| Crystal | Symmetry | Functional | Mean atomic volume [Å³ per atom] | experiment |
|---|---|---|---|---|
| RhAsS | P213 | DFT (r2SCAN) | 16.3 | - |
| cubic Pb₂ScTaO₆ | - | DFT (r2SCAN) | 13.4 | - |
| Cs₅Zr₂Br₂F₁₁ | C2/m | DFT (r2SCAN) | 27.4 | - |
| ZnBr6 | I41/a | DFT-PBE | 90.8 | - |
| YMnPt | P6̄2m | DFT (r2SCAN) | 20.3 | - |
| YBeC₂ | Pbam | DFT (r2SCAN) | 10.8 | - |
| α-TiNBr | Pmmn | r2SCAN+D4 | 18.4 | volume = 18.26 Å³/atom (diffraction) |
| SrB2C2 | I4/mcm | DFT (r2SCAN) | 11.8 | - |